First-principles data

When ZnP2 (P43212) is measured, the volume is 19.82 Å³/atom (diffraction). r²SCAN predicts that α-zinc diphosphide (P4_32_12) has a volume of 19.7 Å³ per atom.

r²SCAN+D3(BJ) predicts that HfSn4S6Se4 (P3m1) (-1.5% biaxial strain in the (0001) plane) has an energy relative to the unstrained cell of 5.314 meV/atom and a mean in-plane stress, positive in tension of -2.429 GPa.

HSE gives tetragonal IrNiSi4 (P4/mmm) a density of states within about 0.2 eV of the Fermi level of 0.141 states/eV per atom.

MACE-MPA-0 (machine-learned potential) predicts that tetragonal Mg5STe4 (I-4m2) has a shear modulus (Hill average) of 13.97 GPa, a Young's modulus (Hill average) of 37.61 GPa, an elastic constant C11 of 64.99 GPa, an elastic constant C12 of 23.28 GPa, an elastic constant C13 of 33.94 GPa and an elastic constant C33 of 55.04 GPa.

EV93 predicts that trigonal CsCdBiCl6 (P312) has a mean electronic relative permittivity of 2.766, a long-wavelength refractive index (mean over directions) of 1.663 and a birefringence (extraordinary less ordinary index) of -0.130.

r²SCAN gives Y2TeSeF2 (C2/m) (+1% biaxial strain in the (010) plane) (remark: doubtful) a static permittivity of 18.9.

SCAN gives tetragonal Ba3STe2 (I4/mmm) (remark: doubtful: it includes the strain energy of another functional's geometry) an energy of formation of -2.11 eV per atom.

DD-r²SCANH predicts that Cs2RbGaF6 (R-3) has a theoretical smallest direct gap of 11.96 eV.